Computed values

KPtS6I in P312, -1.5% biaxial strain in the (10-10) plane by GGA-PBEsol (remark: doubtful: the gap is so narrow that the bands may be crossed or inverted) → theoretical band gap Eg 0.07 eV
SnGaNi6 in P-6m2, +2.4% (0001) biaxial strain by GGA-PBE → E_strain 11.58 meV/atom, mean in-plane normal stress in the tension-positive convention 6.379 GPa
AlInZn3O6 in R3m, ε_[0001] = +1%, uniaxial by PET-MAD-S 1.6 (machine-learned potential) → E_strain 0.752 meV/atom, uniaxial tensile stress (negative in compression) 2.101 GPa
Co3Ti3Ge2Si in P-6, -2% (0001) biaxial strain by SevenNet-0 (machine-learned potential) → atomic volume 13.3 Å^3/atom
PtZrS4 in P2/m, under biaxial strain of +1.6% in the (100) plane, other dimensions fixed by HSE → theoretical band gap Eg 1.27 eV
alpha-magnesium chloride, -1.2% (0001) biaxial strain by HSE06@PBE → theoretical Eg^dir 7.142 eV [experiment: unstrained MgCl2 (R-3m): band gap 9.2 eV]
Be5ZnO6 in Cm, +1% biaxial strain in the (001) plane by SevenNet-0+D3(BJ) (machine-learned potential) → atomic volume 7.7 Å^3/atom
zinc-blende aluminum arsenide, ε_[111] = -0.75%, uniaxial by GGA-PBEsol → atomic volume 22.8 Å^3/atom [experiment: unstrained AlAs (F-43m): volume 22.67 Å³/atom (diffraction)]
rock-salt ZrN in Fm-3m by BLYP → enthalpy of formation -1.70 eV/atom [experiment: formation enthalpy -372 kJ/mol (298 K)]
In5GaAl2N8 in Cm by GFN1-xTB (tight binding) → atomic volume 15.4 Å^3/atom
ZrBaO2Se in P4/mmm, under an applied pressure of 10 GPa by PET-MAD-S 1.6 (machine-learned potential) → lowest zone-centre optic mode frequency (negative when imaginary) -112.4 cm⁻¹
Al2Ga2InSb5 in R3m by PET-OMat-S (machine-learned potential) → lowest zone-centre optic mode frequency (negative when imaginary) 28.02 cm⁻¹
IrS2 (iridium disulfide) in P-3m1 by rev-vdW-DF2 → N(E) within ~0.2 eV of EF 0.526 states/eV per atom, average electron speed at the Fermi level 4.246 10⁵ m/s
rutile hafnium oxide in P4_2/mnm by PW91 → theoretical Eg^dir 3.876 eV [experiment: HfO2 (monoclinic, P21/c): smallest direct gap 5.61 eV (powder, 300 K, diffuse reflectance)]
Ni (nickel) in Fm-3m by optB86b-vdW → N(E) within ~0.2 eV of EF 1.677 states/eV per atom, average electron speed at the Fermi level 2.811 10⁵ m/s, degree of spin polarisation around EF -80.05 %, Hill shear modulus 98.54 GPa, Young's modulus (Voigt–Reuss–Hill average) 255.7 GPa, second-order elastic constant C11 291.5 GPa [experiment: shear modulus 79 GPa (fcc, commercial purity), Young's modulus 210 GPa (fcc), C11 261 GPa]
V4SrNa2O12 in P4/nbm, ε_[110] = +1.5%, uniaxial by GGA-PBEsol → E_strain 0.545 meV/atom, uniaxial tensile stress (negative in compression) 0.859 GPa